First-principles data

## CuSbS$_{3}$ (R$\bar{3}$)
HSE06+D3 results
volume: 19.5 Å³ per atom

## NiPt$_{2}$Zn (Cmmm)
r2SCAN meta-GGA results
volume: 13.6 Å³ per atom

## YB$_{2}$C$_{2}$ (P4/mbm)
r2SCAN meta-GGA results
volume: 10.2 Å³ per atom

## LaB5C (P4mm)
r2SCAN meta-GGA results
volume: 9.8 Å³ per atom

## LaZrPt (Pnma)
r2SCAN meta-GGA results
volume: 24.8 Å³ per atom

## La8Ti8Sb7PO48 (P312)
HSE06 hybrid DFT results
volume: 13.3 Å³ per atom

## MnSeO3 (Pnma)
r2SCAN meta-GGA results
volume: 12.3 Å³ per atom
measured: volume 12.33 Å³/atom (diffraction)

## Sr2NiSi (R3m)
r2SCAN meta-GGA results
volume: 30.6 Å³ per atom

## Cr$_{5}$Ga (P$\bar{3}$m1)
r2SCAN meta-GGA results
volume: 13.2 Å³ per atom

## BeZnSi$_{2}$As$_{4}$ (I$\bar{4}$)
r2SCAN+rVV10 results
volume: 20.0 Å³ per atom

## Tl$_{2}$BaSnTe$_{4}$ (I$\bar{4}$2m)
r2SCAN+rVV10 results
volume: 35.1 Å³ per atom

## HoTaO$_{4}$ (C2/c)
r2SCAN meta-GGA results
volume: 12.1 Å³ per atom

## Cr3S4-type FeTi$_{2}$S$_{4}$
r2SCAN meta-GGA results
volume: 16.9 Å³ per atom

## Cu5Ge2 (Cmcm)
r2SCAN meta-GGA results
volume: 13.2 Å³ per atom

## Sr$_{23}$PdSn$_{4}$O$_{32}$ (P2/m), spin polarization neglected
r2SCANh results
volume: 17.1 Å³ per atom

## Ru$_{2}$MnSn (Fm$\bar{3}$m)
r2SCAN meta-GGA results
volume: 14.9 Å³ per atom

## PtZn$_{2}$Al (P6$_{3}$/mmc)
r2SCAN meta-GGA results
volume: 15.4 Å³ per atom

## CuAu-ordered Ga2SbAs (P-4m2)
HSE06 hybrid DFT results
volume: 25.9 Å³ per atom

## La$_{3}$IrPt (C2/m)
r2SCAN meta-GGA results
volume: 31.1 Å³ per atom

## Pd$_{3}$Ag (I4/mmm)
r2SCAN meta-GGA results
volume: 15.4 Å³ per atom

## Pt8(SO4)7(SeO4) (C2)
HSE06 hybrid DFT results
volume: 15.2 Å³ per atom

## YPtGa$_{3}$ (I4mm)
r2SCAN meta-GGA results
volume: 18.8 Å³ per atom

## Bi$_{16}$Ge$_{16}$TcTe$_{47}$ (P1)
r2SCAN+rVV10 results
volume: 33.6 Å³ per atom

## SrPb3S4 (R-3m)
HSE06 hybrid DFT results
volume: 26.9 Å³ per atom